Computed values

rev-vdW-DF2 gives Al<sub>3</sub>LaC<sub>3</sub> in P6<sub>3</sub>/mmc (at p = 3 GPa) an electronic density of states near the Fermi level (within about 0.4 eV) of 0.178 states/eV per atom.
As measured, unstrained LiCl (Fm-3m) has a volume of 17.00 Å³/atom (diffraction). r2SCAN gives B1 LiCl ((110) biaxial strain, ε = -1%) a cell volume per atom of 16.4 Å3/atom.
PBE0@PBE predicts that ZrOS in P-4m2 (at p = 10 GPa) has a calculated VBM–CBM gap of 4.13 eV.
r2SCAN predicts that In<sub>4</sub>Ag<sub>3</sub> in I4/mmm (uniaxial strain ∥ [001]: +1.5%, transverse dimensions constant) has an electronic density of states near the Fermi level (within about 0.2 eV) of 0.353 states/eV per atom, a strain-induced change in total energy of 1.025 meV per atom and a uniaxial tensile stress (negative in compression) of 0.887 GPa.
As measured, LuLaO3 (Pnma) has an optical gap of 5.6 eV (at an unstated temperature, on a single crystal). PBEsol gives LuLaO<sub>3</sub> in P2<sub>1</sub>/m a calculated VBM–CBM gap of 3.91 eV.
EAM (force field) gives Fe4Co3Ni in P4/mmm (P4/mmm order with 33% unlike pairs) a cell volume per atom of 11.4 Å3/atom.
As measured, PtSi (Pnma) has a formation enthalpy of -120 kJ/mol, or -0.62 eV/atom (298.15 K). MACE-MPA-0 (machine-learned potential) predicts that PtSi in Pmmn has a formation enthalpy of -0.61 eV/atom.
PBE gives SnHf<sub>2</sub>SiO<sub>8</sub> in Cmm2 ((010) biaxial strain, ε = -0.75%) a hole conductivity effective mass (directional harmonic mean) of 2.031 m0, a strain-induced change in total energy of 2.309 meV per atom and an average in-plane stress (tensile positive) of -4.030 GPa.
r2SCAN predicts that Nb<sub>4</sub>N in Pm-3m has a cell volume per atom of 15.8 Å3/atom.
PBEsol predicts that Al<sub>2</sub>GaInN<sub>4</sub> in Aem2 has an energy relative to the Pmm2 ordering of 0.475 meV per atom.
PBEsol predicts that Bi<sub>2</sub>Sn<sub>2</sub>Ni<sub>3</sub> in C2/m has a lattice parameter a of 12.41 Å, a lattice parameter b of 4.085 Å, a c-axis lattice parameter of 5.446 Å, a ρ<sub>calc</sub> of 10.42 g cm⁻³, an average distance from each atom to its closest neighbor of 2.626 Å and an angle between the a and c axes of the conventional cell of 106.4 °.
PBEsol predicts that TiSrN<sub>2</sub> in P4/nmm (at p = 10 GPa) (remark: without LO-TO splitting) has a top zone-centre optical mode of 858 1/cm.